InGa5Sb6 in P-4m2 by hybrid DFT (HSE06) => computed lowest direct bandgap 0.599 eV
orthorhombic Y₃Sc₂InN₆ in Cmmm by SG4 => computed lowest direct bandgap 0.464 eV
Tl2HSeBr in P21/m by M05-2X => computed lowest direct bandgap 4.553 eV
monoclinic Sb₂SSeTe in P2₁/m, (010) biaxial strain, ε = +2% by HSEsol => computed lowest direct bandgap 0.762 eV
cubic ZrRu₂Si in Fm3̄m by hybrid DFT (HSE06) => computed lowest direct bandgap 0.982 eV
SrAg2Se2 in P-3m1 by DFT-LDA => computed lowest direct bandgap 0.378 eV
AlGeTe in R-3m by HSE06+D3(BJ) => computed lowest direct bandgap 1.163 eV
BaSrTe2 in P4/mmm by B3PW91 => computed lowest direct bandgap 2.811 eV
K3NaMoWO8 in P3m1, +1% uniaxial strain along [11-20] by SCAN0 (remark: doubtful: the cells may differ in a second way, such as a distortion that only some of them made, so their differences needn't come from the stated change) => computed lowest direct bandgap 7.391 eV
triclinic NaLiCdSiS₂Se₂ in P1 by DFT (r2SCAN) => computed lowest direct bandgap 2.616 eV
hexagonal ZnMoN₂ in P6₃/mmc by HSE12 => computed lowest direct bandgap 2.642 eV
MgZn2O3 in P3m1 by hybrid DFT (HSE06) => computed lowest direct bandgap 2.976 eV [experimental value: MgZn2O3 (alloy, P63mc): band gap 3.99 eV (film, optical transmission)]
tetragonal YScGa₂N₄ in P4mm, in the YScIn₂N₄ lattice by DFT (r2SCAN) => computed lowest direct bandgap 0.530 eV
tetragonal Rb₂NaIrCl₆ in I4/m by SCAN0 => computed lowest direct bandgap 4.308 eV
CdGeP₂ chalcopyrite, (001) biaxial strain, ε∥ = +1%, ε⊥ = 0 by hybrid DFT (HSE06) => computed lowest direct bandgap 1.516 eV, strain energy Es 2.309 meV/atom, average in-plane stress (tensile positive) 1.609 GPa [experimental value: unstrained CdGeP2 (chalcopyrite, I-42d): band gap 1.8 eV (298 K)]
orthorhombic ordered YSc₀.₅In₀.₅N₂ in Cmmm, under uniaxial strain of -3% in the [010] direction, other dimensions fixed by rVV10 => computed lowest direct bandgap 0.781 eV
Ba3CaTe4 in Cmmm, -2% biaxial strain in the (001) plane by mBEEF => computed lowest direct bandgap 2.181 eV
cubic KNa₂As in Fm3̄m, in the KNa₂Sb lattice by hybrid DFT (HSE06) => computed lowest direct bandgap 0.594 eV
Cs2LiAlCl6 in Fm-3m by DD-r²SCANH => computed lowest direct bandgap 7.316 eV
tetragonal Al₃AsSb₂ in I4̄m2, under uniaxial strain of +3% in the [001] direction, other dimensions fixed by r²SCAN+rVV10 => computed lowest direct bandgap 1.202 eV
rhombohedral Ca₂HgO₃ in R3̄m by DSH => computed lowest direct bandgap 5.054 eV
HgGa2Se2 in R-3m by hybrid DFT (HSE06) => computed lowest direct bandgap 2.260 eV
cubic ordered AlP₀.₈₇₅As₀.₁₂₅ in F4̄3m by DFT-LDA => computed lowest direct bandgap 1.369 eV
tetragonal Cu₂ZnI₄ in I4̄2m, under uniaxial strain of +2% in the [100] direction, other dimensions fixed by DD-RSH-CAM => computed lowest direct bandgap 4.168 eV [experimental value: Cu2ZnI4 (I-42m): band gap 3.1 eV (film, optical absorption)]
monoclinic SrIn₂I₄ in C2/m, (010) biaxial strain, ε = -2.4% by r²SCAN50 => computed lowest direct bandgap 4.956 eV
omeiite (OsAs₂) in Pnnm by WC => computed lowest direct bandgap 0.903 eV
trigonal ordered In₀.₅Al₀.₅N in P3m1, at 5 GPa by hybrid DFT (HSE06) => computed lowest direct bandgap 2.265 eV [experimental value: In0.5Al0.5N (alloy, wurtzite, P63mc): optical gap 2.56 eV (film, sputtered on sapphire, degenerate n-type 10^20-10^21 cm-3, Burstein-Moss shifted)]
rhombohedral Ba₃Lu₄O₉ in R32, (0001) biaxial strain, ε = -2% by mBEEF => computed lowest direct bandgap 4.083 eV [experimental value: unstrained Ba3Lu4O9 (R3): band gap 5.64 eV (powder, diffuse reflectance)]
BaPb2F6 in Immm, at 7.5 GPa by r²SCAN0 => computed lowest direct bandgap 7.226 eV
tetragonal NaHgSbS₄ in I4̄ by evGW0@r²SCAN => computed lowest direct bandgap 3.327 eV
RbPbIrH6 in P3m1 by DD-r²SCANH => computed lowest direct bandgap 3.827 eV
orthorhombic AlBP₂ in Pmn2₁, uniaxial strain ε = +1.6% along [001] by mBJ => computed lowest direct bandgap 1.403 eV